We ran DFT-LDA on a Si substitutional on As in monoclinic As1 H4 Na1 O5 (P21/m) (sublattice concentration 1/4) and found that its total spin moment ms of the cell is 1 μ_B and its maximum local spin moment is 0.648 μ_B.
We ran DFT (r2SCAN) on a Sr substitutional on Ca in davemaoite (calcium metasilicate) (Pm-3m) (25% Sr doping) and found that its calculated largest energy gap near the Fermi level is 4.596 eV and its calculated ε(lowest unoccupied) − ε(highest occupied) is 4.596 eV.
When MgPt2Ga (P63/mmc) is calculated with rev-vdW-DF2, the DOS near EF (about ±0.2 eV) is 0.347 states/eV per atom.
We ran optB88-vdW on orthorhombic Fe-Co-Ni compound FeCo2Ni5 (Cmmm) (remark: doubtful: it includes the strain energy of another functional's geometry) and found that its enthalpy of formation is -0.01 eV per atom.
We ran hybrid DFT (HSE06) on rhombohedral Sc-Zr-Zn compound Sc2Zr3Zn2 (R3m) and found that its DOS near EF (about ±0.4 eV) is 0.466 states/eV per atom.
When orthorhombic Hf-Zn compound Hf2Zn3 (Cmcm) is calculated with HISS, the DOS near EF (about ±0.2 eV) is 0.486 states/eV per atom.
When cubic ordered ZrAuAl0.25Ga0.75 (P-43m) is calculated with MACE-MPA-0 (machine-learned potential), the G_Hill is 36.78 GPa, the VRH-averaged elastic modulus E is 99.13 GPa, the max. Γ phonon freq. (computed cell) is 244.3 cm⁻¹, the E_mix (ref. ZrAuGa and ZrAuAl, both F-43m) is -0.563 meV atom⁻¹, the ν_VRH is 0.348 and the longitudinal wave speed cL in a polycrystal is 4.153 km s⁻¹.
We ran r2SCAN+rVV10 on the (100) surface of V10Mn (C2/m) (13.7 Å film) and found that its γ_surf is 3.29 J/m2.
When the (100) surface plane of tetragonal La-Pd-Ag compound LaPd5Ag2 (I4/mmm) (4.2 Å thick) is calculated with MACE-MPA-0 (machine-learned potential), the γ_surf is 1.04 J/m2.
When Hf substituting for Zr in ZrVB4 (P6/mmm) (1 in 4) is calculated with DFT (PBEsol), the reflectivity R(λ = 589 nm) is 48.46 %, the n(589 nm) is 2.608, the n(193 nm) is 2.139 and the imaginary part of the refractive index at 193 nm is 1.537.
We ran optB88-vdW on the (110) surface plane of tetragonal Ti-W-Al compound Ti2WAl (P4/mmm) (9.1 Å thick) and found that its DOS near EF (about ±0.2 eV) is 1.003 states/eV per atom.
We ran DFT-LDA on the (311) surface plane of cubic La-Ni-Ga compound La2NiGa6 (Fm-3m) (10.6 Å thick) and found that its DOS near EF (about ±0.2 eV) is 0.436 states/eV per atom.
We ran LDA+U on defect chalcopyrite manganese gallium selenide and found that its maximum local spin moment is 4.520 μ_B. As measured, it has an ordered moment of 4.8 μB (for Mn, neutron powder diffraction at 4.2 and 3 K).
We ran hybrid DFT (HSE06) on a neutral O interstitial in KSO4 (P-1) (24-atom cell, from the pure elements) (remark: doubtful: it relaxed to a cell whose proportions differ from the given one's by over 8%) and found that its formation energy is 0.93 eV.
We ran r2SCAN+D3(BJ)-ATM on tetragonal Sr-Sc-Pd-Al compound SrScPd2Al (I-4m2) and found that its enthalpy of formation is -0.73 eV per atom.
When orthorhombic scandium gold tin sulfide (ScAuSnS4) (Imma) is calculated with hybrid DFT (HSE06), the hole eff. mass (directional harmonic avg.) is 0.427 m0.
When an In substitutional on Pd (site 1 of 5) in tetragonal Nb-Mn-Pd compound NbMnPd14 (P4/mmm) (sublattice concentration 1/28) is calculated with DFT (PBEsol), the energy of substitution is -1.74 eV.
When the (11-20) surface plane of rhombohedral Sr-Mg-Rh compound SrMg2Rh (R3m) (4.6 Å thick) is calculated with PBEsol+DMFT, the max. long-lived d moment (PM state) is 0.010 μ_B, the largest instantaneous d-shell magnetic moment is 0.778 μ_B and the quasiparticle mass renormalisation is 1.009.
We ran DFT (PBEsol) on ZrFe4Ge2 (P42/mnm) and found that its enthalpy of formation is -0.38 eV per atom.
When monoclinic yttrium scandium indium nitride (Y3Sc2In3N8) (Cm) is calculated with hybrid DFT (HSE06), the calculated largest energy gap near the Fermi level is 2.061 eV and the calculated ε(lowest unoccupied) − ε(highest occupied) is 2.061 eV.
When a neutral S-site vacancy (site 2 of 2) in monoclinic nickel silver sulfide (NiAgS4) (P2/c) (24 atoms/cell) is calculated with r2SCAN+rVV10, the DOS near EF (about ±0.4 eV) is 0.458 states/eV per atom.
We ran optPBE-vdW on Au substituting for Ta (site 1 of 2) in SrTa4O11 (P6322) (1 in 8) and found that its energy of substitution is 11.96 eV.
When the (001) surface plane of orthorhombic scandium bismuth telluride (Sc3BiTe2) (Immm) (12.4 Å thick) is calculated with DFT (r2SCAN), the DOS near EF (about ±0.2 eV) is 0.807 states/eV per atom.
We ran DFT (r2SCAN) on orthorhombic hafnium zirconium aluminum arsenide (Hf5ZrAlAs2) (Amm2) and found that its atomic volume is 19.6 A^3/atom.
When orthorhombic Ag-Cu-Al compound Ag6Cu5Al (Amm2) is calculated with DFT-LDA, the DOS near EF (about ±0.4 eV) is 0.317 states/eV per atom.
We ran r2SCAN+rVV10 on triclinic Ti-Pt-Ni-Al compound TiPtNi3Al5 (P1) and found that its DOS near EF (about ±0.4 eV) is 0.448 states/eV per atom.
We ran EAM (force field) on the (001) surface plane of tetragonal Ta-W compound Ta3W4 (I4/mmm) (11.3 Å thick) and found that its γ_surf is 2.40 J/m2.
When monoclinic ordered ZrSi1.25Ge0.75 (Cm) is calculated with DFT (PBEsol), the DOS near EF (about ±0.4 eV) is 0.297 states/eV per atom, the G_Hill is 93.95 GPa, the VRH-averaged elastic modulus E is 226.9 GPa, the max. Γ phonon freq. (computed cell) is 388.2 cm⁻¹, the E_mix (ref. ZrSi2 and ZrGe2, both Cmcm) is 15.20 meV atom⁻¹ and the ν_VRH is 0.208.
When a Zn substitutional on Au (4-fold site) in tetragonal strontium gold aluminum antimonide (Sr2Au3Al4Sb) (P-4m2) (sublattice concentration 1/12) is calculated with r2SCAN+SOC, the DOS near EF (about ±0.4 eV) is 0.392 states/eV per atom.
We ran DFT (PBEsol) on a neutral Ag-site vacancy (site 2 of 2) in tetragonal silver manganese aluminum sulfide (Ag2MnAlS4) (I-4) (32 atoms/cell) (remark: doubtful: the average over energy may be far from the value at the Fermi level itself, and can even change the other way) and found that its DOS near EF (about ±0.4 eV) is 0.355 states/eV per atom.
When orthorhombic Bi2 La8 Sb5 Si1 (Fmmm) (dopant pair: middle) is calculated with vdW-DF-cx (remark: doubtful: it includes the strain energy of another functional's geometry), the pair association energy (negative favors association) is 0.012 eV.
We ran MACE-MPA-0 (machine-learned potential) on monoclinic rubidium nickel oxide (Rb4NiO4) (C2/m) and found that its G_Hill is 14.24 GPa, its VRH-averaged elastic modulus E is 35.71 GPa, its ν_VRH is 0.254, its longitudinal wave speed cL in a polycrystal is 3.361 km s⁻¹, its speed of sound (shear waves, polycrystal) is 1.930 km s⁻¹ and its θD from the mean sound velocity is 226.3 K.